Q: What does HISS give for AuCd2InSe4 (space group Cm)?
A: The theoretical band gap is 0.69 eV.

Q: What does PBEsol give for Bi$_{4}$MnRu (space group P2/m) (remark: not the ground state; without LO-TO splitting)?
A: The top optical phonon is 229 cm⁻¹.

Q: What does r2SCAN give for BaAg2Br8 (space group I422) (remark: doubtful: it relaxed to a cell whose proportions differ from the given one's by over 8%)?
A: The energy of formation is -0.92 eV per atom.

Task: estimate the rVV10 result for Cl$_{2}$MgO$_{2}$Sn$_{2}$ (space group C2/m).
Answer: energy of formation -1.80 eV per atom

Task: estimate the PBEsol result for chalcopyrite silver gallium diselenide (space group I-42d).
Answer: volume 24.2 Å³ per atom
Measurements on it find a volume of 24.26 Å³/atom (diffraction).

Task: estimate the SevenNet-l3i5 (machine-learned potential) result for Cs$_{2}$O$_{5}$SSe (space group P1).
Answer: elastic Debye temperature 134.1 K

Task: estimate the PBEsol result for wurtz-stannite CdCu$_{2}$S$_{4}$Si.
Answer: volume 18.7 Å³ per atom
In experiments on CdCu2S4Si (Pmn21), the volume is 19.24 Å³/atom (diffraction).

Q: What does LDA give for InTi$_{3}$ (space group I4/mmm) (uniaxially strained by -1% along [001])?
A: The volume is 16.7 Å³ per atom.

Task: estimate the LDA result for AlAs$_{4}$In$_{2}$Sc (space group R3m).
Answer: theoretical smallest direct gap 0.653 eV

Task: estimate the HSE06 result for AlCNSi (space group P3m1).
Answer: theoretical smallest direct gap 5.425 eV

Task: estimate the HSE06 result for CsCdSb (space group P4/nmm) (on the lattice of CsCdAs) (remark: doubtful).
Answer: theoretical smallest direct gap 0.362 eV

Task: estimate the HISS result for SeTe$_{2}$Ti$_{3}$ (space group R32) (lattice parameters set to Zr$_{3}$Te$_{2}$Se values) (remark: without LO-TO splitting).
Answer: top optical phonon 222 cm⁻¹

Q: What does r2SCAN give for AsHgP (space group R3m)?
A: The bulk modulus is 24 GPa.

Task: estimate the r2SCAN result for Al$_{3}$As$_{4}$Ga$_{2}$P (space group Imm2).
Answer: lowest optical phonon at the zone centre (negative if imaginary) 71.05 cm⁻¹

Q: What does r2SCAN give for Ag$_{2}$MgPd$_{3}$ (space group P-3m1)?
A: The density of states within about 0.2 eV of the Fermi level is 0.194 states/eV per atom.

Task: estimate the SOGGA result for C$_{2}$NRuW$_{2}$ (space group Amm2).
Answer: volume 10.0 Å³ per atom

Q: What does PBEsol give for CaCd$_{3}$Ru$_{2}$Zn$_{6}$ (space group R3m)?
A: The bulk modulus is 104 GPa.

Q: What does LDA give for PdPtSi$_{4}$ (space group P4/mmm) (under 15 GPa pressure)?
A: The volume is 14.4 Å³ per atom.

Task: estimate the MACE-MPA-0 (machine-learned potential) result for Hf$_{2}$N$_{4}$TaZr (space group P3m1).
Answer: shear modulus (Hill average) 152.4 GPa, Young's modulus (Hill average) 387.6 GPa, elastic constant C11 504.0 GPa, elastic constant C12 171.9 GPa, elastic constant C13 170.7 GPa and elastic constant C33 507.6 GPa

Task: estimate the r2SCAN result for full-Heusler Co$_{2}$FeSi (biaxial ε$_{∥}$ = +2.25%, (001) plane).
Answer: density of states within about 0.2 eV of the Fermi level 0.169 states/eV per atom, mean Fermi velocity 9.285 10⁵ m/s, largest spin moment on one atom 3.143 μB, energy relative to the unstrained cell 11.53 meV/atom and mean in-plane stress, positive in tension 7.383 GPa
Experimentally, unstrained Co2FeSi (L2_1 full Heusler, Fm-3m) has an ordered moment of 2.6 μB (for Fe, 300 K, XMCD at L2).

Q: What does rVV10 give for Mg3Ge2ZnO6 (space group Pm) (on the lattice of Mg3Sn2ZnO6) (remark: without LO-TO splitting)?
A: The top optical phonon is 542 cm⁻¹.

Q: What does RPA@PBEsol give for Cd$_{3}$Nb (space group Pm-3m) (remark: doubtful: it includes the strain energy of another functional's geometry)?
A: The energy of formation is 0.05 eV per atom.

Task: estimate the r2SCAN-L result for CNNbTa (space group Pmm2) (lattice parameters set to TaWCN values).
Answer: density of states within about 0.2 eV of the Fermi level 0.523 states/eV per atom and mean Fermi velocity 3.796 10⁵ m/s

Q: What does PBEsol give for GaSbTeO6 (space group P312) (remark: doubtful)?
A: The mean electronic relative permittivity is 5.067 and the long-wavelength refractive index (mean over directions) is 2.251.

Q: What does PBEsol give for Ga$_{2}$InZn (space group Pmmm)?
A: The bulk modulus is 57 GPa.

Task: estimate the r2SCAN result for In$_{6}$N$_{8}$SnZn (space group P-42m).
Answer: energy of formation -0.05 eV per atom

Q: What does r2SCAN+D3(BJ) give for AlGaS$_{2}$ (space group P-6m2)?
A: The volume is 21.6 Å³ per atom.

Task: estimate the HISS result for CdSeTe$_{4}$Zn$_{4}$ (space group R3m) (remark: without LO-TO splitting).
Answer: top optical phonon 227 cm⁻¹

Task: estimate the PBEsol result for InGa4N5 (space group Imm2) (remark: doubtful).
Answer: hole mass (harmonic mean over directions) 0.323 m_e

Q: What does PET-MAD-S 1.6 (machine-learned potential) give for LiOsSiV (space group F-43m)?
A: The energy of formation is -0.43 eV per atom.

Q: What does PBEsol give for BeCdPo2 (space group Pmn21)?
A: The lowest optical phonon at the zone centre (negative if imaginary) is 21.32 cm⁻¹.

Q: What does AM05+SOC give for SnVS4 (space group P2/m)?
A: The density of states within about 0.2 eV of the Fermi level is 0.483 states/eV per atom, the largest spin moment on one atom is 0.748 μB and the largest orbital moment on one atom, in size is 0.023 μB.